Cu-Au-Sn compound CuAuSn [#139], +2% biaxial strain in the (001) plane by DFT-PBEsol → N(E) within ~0.2 eV of EF 0.307 states/eV per atom, half-trace of the in-plane stress tensor (compression negative) 1.922 GPa
silver cerium nitride Ag₂CeN₂ [#164], +1.2% biaxial strain in the (0001) plane by DFT-r2SCAN → average volume per atom 15.2 A^3/atom
Co-Zn-Ga compound Co₄ZnGa₃ [#166] by optB86b-vdW → N(E) within ~0.2 eV of EF 0.339 states/eV per atom
ordered Hf₃Zr₀.₅Ti₀.₅N [#123], P4/mmm order with 33% unlike pairs by DFT-PBEsol → N(E) within ~0.4 eV of EF 0.854 states/eV per atom, total energy with respect to the Fm-3m-ordered phase -7.589 meV per atom
Cs₂CuBrCl₆ [#139], +3% shear strain between [001] and [100] by DFT-r2SCAN → energy relative to the unstrained structure 0.373 meV per atom, shear stress 0.133 GPa
Co-Ni-Pt compound Co₂NiPt₂ [#160] by DFT-PBEsol → lowest zone-centre optic mode frequency (negative when imaginary) 89.24 cm^-1
ZnGa2Se4 [Fd-3m] by DFT-HSE06 → cell length a 10.71 Å, ρ 5.634 g/cc, average nearest-neighbor distance 2.512 Å, minimum distance from Ga to its nearest neighbors 2.586 Å, longest center-to-vertex distance in the Ga coordination polyhedron 2.586 Å [expt.: ZnGa2Se4 (phase not stated): density = 5.21 g/cm³ (defect chalcopyrite structure uncertain)]
NaCl-type NpP by DFT-PBEsol → cell length a 5.521 Å, ρ 10.58 g/cc, average nearest-neighbor distance 2.760 Å, shortest distance between neptunium and a neighbouring atom 2.760 Å [expt.: a = 5.615 Å (300 K)]
rubidium silver fluoride RbAgF₃ [#140] by DFT (LDA) → theoretical band gap 0.00 eV
ordered CaS₀.₂₅Se₀.₇₅ [#65] by DFT (LDA) → average volume per atom 23.7 A^3/atom
magnesium beryllium sulfide MgBe₂S₃ [#9] by DFT-r2SCAN → theoretical band gap 3.62 eV
GeSi7C2 [R3m] by DFT-r2SCAN → heat of formation 0.32 eV/atom
silver indium fluoride AgIn₂F₇ [#166], -1.5% uniaxial strain along [0001] by PET-OMAD-S (machine-learned potential) → average volume per atom 13.2 A^3/atom
Fe-Pt-Pd-Ni compound Fe₃Pt₂PdNi₆ [#25], at 10 GPa by DFT (LDA) → N(E) within ~0.4 eV of EF 1.027 states/eV per atom, spin polarization around the Fermi energy -51.84 %, largest atomic spin magnetic moment 2.865 Bohr magnetons
CuNiCl₃I [#1] by DFT-HSE06 (remark: not the ground state) → net spin moment 0.50 μB/atom
FeNi2Te4 [C2/m], -1% biaxial strain in the (100) plane by PET-OMat-S (machine-learned potential) → average volume per atom 19.9 A^3/atom